| formula | symmetry | system | experimental value | functional | result |
|---|---|---|---|---|---|
| C3H6S | P2_1/c, #14 | at 1.5 GPa | - | rVV10 | calculated Eg^dir 1.687 eV |
| CF4 | C2/c, #15 | - | - | HSE06+D3 | calculated band gap Eg 11.81 eV |
| HfN | P6_3/mmc, #194 | -1.5% strain applied along the [0001] axis | unstrained HfN (Fm-3m): volume = 11.53 Å³/atom (diffraction) | HISS | mean atomic volume 11.4 Å3/atom |
| Ir3AgCu4 | Cm | -0.5% biaxial strain in the (001) plane | - | r²SCAN | unit-cell edge length a 18.16 Å; b 2.674 Å; lattice parameter c 4.545 Å; ρ_calc 14.54 g/cm³; average nearest-neighbor distance 2.598 Å; distance from copper to the closest atom in its first coordination shell 2.596 Å |
| BaRu3Cu2 | P6/mmm, #191 | - | - | TM | E_form 0.45 eV/atom |
| Li2CuPS4 | Pc, #7 | constrained to the Li2CuSbS4 lattice | - | LC-ωPBE | calculated Eg^dir 8.534 eV |
| Au8In2Bi | P-1 | - | - | PBEsol | mean atomic volume 19.6 Å3/atom |
| MoFe7 | P-6m2, #187 | - | - | PBEsol | E_form 0.01 eV/atom |
| Ga2BN3 | Imm2, #44 | - | - | HSE06 | electron effective mass 0.30 mₑ |
| LiCuHgSnTe4 | I-4, #82 | - | - | r²SCAN | ρ_calc 5.917 g/cm³; average nearest-neighbor distance 2.657 Å; unit-cell edge length a 6.384 Å; lattice parameter c 12.40 Å; average nearest-neighbor distance at the 4-coordinate Li site 2.734 Å |
| YbPt3B2 | P6/mmm, #191 | - | - | PET-OMat-S (machine-learned potential) | elastic tensor component C44 51.89 GPa; Poisson's ratio (Hill) 0.326; longitudinal wave velocity of the polycrystalline aggregate 4.565 km s⁻¹; polycrystalline shear wave velocity 2.321 km s⁻¹; elastic-constant Debye temperature TD 321.0 K |
| Na2InGaTe4 | I-42m, #121 | - | - | PET-OMAD-S (machine-learned potential) | mean atomic volume 35.7 Å3/atom |